Calculated properties

DFT-PBEsol gives fcc Ca (Fm-3m) an incompressibility of 18 GPa. When it is measured, the bulk modulus is 18.4 GPa (quoted experiment). DFT-PBEsol predicts that tetragonal TaTiB2 (P4/mmm) (in the TiTaC2 lattice) has an incompressibility of 331 GPa. EAM (force field) predicts that cubic Mo3Ag (Pm-3m) has an incompressibility of 154 GPa. MACE-MPA-0 (machine-learned potential) predicts that trigonal Sn2PdAg (P-3m1) has an incompressibility of 63 GPa. DFT-PBEsol predicts that trigonal TaHf2C2N (P-3m1) has an incompressibility of 288 GPa. DFT-PBE predicts that tetragonal MgK2I4 (I4/mmm) has an incompressibility of 13 GPa. DFT-PBEsol predicts that chalcopyrite GaCuSe2 (I-42d) has an incompressibility of 71 GPa. Experimentally, GaCuSe2 (I-42d) has a bulk modulus of 71 GPa (chalcopyrite). DFT-PBEsol predicts that TiNbMoRu (F-43m) has an incompressibility of 229 GPa.